Computed values

rhombohedral NaRhCl6 [R-3]; mBEEF (remark: doubtful: the cells may be in different spin or electronic states, so their differences needn't come from the stated change); density of states within about 0.2 eV of the Fermi level 1.016 states/eV per atom
cubic LuVF6 [Fm-3m]; AM05 (remark: doubtful: the average over energy may be far from the value at the Fermi level itself, and can even change the other way); density of states within about 0.2 eV of the Fermi level 0.918 states/eV per atom
tetragonal Pd5Ag2Bi [I4/mmm]; GGA-PBEsol; density of states within about 0.2 eV of the Fermi level 0.480 states/eV per atom
orthorhombic TiAg6Al [Pmm2]; vdW-DF-C09; density of states within about 0.2 eV of the Fermi level 0.497 states/eV per atom; spin polarisation near the Fermi level 9.54 %; largest spin moment on one atom 0.369 μB
trigonal Ni4In3Sn2Sb [P3m1], in the unit cell of Pd4In3Sn2Sb; OFR2; density of states within about 0.2 eV of the Fermi level 0.439 states/eV per atom
trigonal HfWS2Se2 [P-3m1]; r2SCAN+rVV10; density of states within about 0.2 eV of the Fermi level 0.255 states/eV per atom; shear modulus (Hill average) 31.99 GPa; Young's modulus (Hill average) 76.28 GPa; elastic constant C11 151.0 GPa; elastic constant C12 20.54 GPa; elastic constant C13 11.89 GPa
monoclinic MnAu2 [C2/m]; r²SCAN; density of states within about 0.2 eV of the Fermi level 0.374 states/eV per atom; largest spin moment on one atom 4.243 μB [measured: MnAu2 (I4/mmm): ordered moment 3.6 μB (powder, for Mn, 0 K, neutron diffraction)]
tetragonal Hf2Ge [I4/mcm], +1.5% [110] uniaxial strain; HSE; density of states within about 0.2 eV of the Fermi level 0.335 states/eV per atom; energy relative to the unstrained cell 2.688 meV/atom; uniaxial stress, positive in tension 3.169 GPa
tetragonal AgNi2VS4 [P-42m], (001) in-plane biaxial strain of +2%; WC (remark: doubtful: the average over energy may be far from the value at the Fermi level itself, and can even change the other way); density of states within about 0.2 eV of the Fermi level 0.751 states/eV per atom
tetragonal ZrTaFe2Ir2Ga2 [P-4m2]; GGA-PBEsol; density of states within about 0.2 eV of the Fermi level 0.328 states/eV per atom; spin polarisation near the Fermi level 66.64 %; largest spin moment on one atom 0.538 μB
trigonal V2S3Se [P3m1]; r2SCAN+D3(BJ)+SOC; density of states within about 0.2 eV of the Fermi level 0.227 states/eV per atom; largest spin moment on one atom 1.000 μB; largest orbital moment on one atom, in size 0.008 μB
cubic Se [Pm-3m]; HSE; density of states within about 0.2 eV of the Fermi level 0.445 states/eV per atom; mean Fermi velocity 17.64 10⁵ m/s
tetragonal SnGe7C2 [I-4m2], -0.75% [100] uniaxial strain; GGA-PBEsol (remark: doubtful); density of states within about 0.2 eV of the Fermi level 0.148 states/eV per atom
trigonal Zn3As2 [P-3m1]; GGA-PBEsol; density of states within about 0.2 eV of the Fermi level 0.236 states/eV per atom
AuAg6 [R-3m]; GGA-PBEsol; density of states within about 0.2 eV of the Fermi level 0.275 states/eV per atom
tetragonal Sc2Ti2CrAl3 [I-4m2]; DFT-LDA; density of states within about 0.2 eV of the Fermi level 0.611 states/eV per atom
orthorhombic Sc4BiSe3 [Pmmm], uniaxially strained by +2.4% along [010], zero transverse strain; DFT-LDA; density of states within about 0.2 eV of the Fermi level 0.604 states/eV per atom
hexagonal LaZnGe [P6_3/mmc], in the unit cell of CaZnGe; r2SCAN+SOC; density of states within about 0.2 eV of the Fermi level 0.750 states/eV per atom
orthorhombic MoRe2B4 [Immm], in the unit cell of MoMn2B4; GGA-PBEsol; density of states within about 0.2 eV of the Fermi level 0.434 states/eV per atom
monoclinic Ca2Pd6Ga [C2/m], +1% [100] uniaxial strain; r²SCAN; density of states within about 0.2 eV of the Fermi level 0.321 states/eV per atom; energy relative to the unstrained cell 0.578 meV/atom; uniaxial stress, positive in tension 1.011 GPa
rhombohedral Fe3Co4 [R3]; GGA-PBEsol (remark: doubtful: the average over energy may be far from the value at the Fermi level itself, and can even change the other way); density of states within about 0.2 eV of the Fermi level 1.054 states/eV per atom
Y4SnPTe2 [P2/m]; r²SCAN; density of states within about 0.2 eV of the Fermi level 0.286 states/eV per atom
orthorhombic Pd2Pt6In [Imm2]; HSE; density of states within about 0.2 eV of the Fermi level 0.756 states/eV per atom
tetragonal La2Pt3ZnSb4 [P-4m2]; WC; density of states within about 0.2 eV of the Fermi level 0.273 states/eV per atom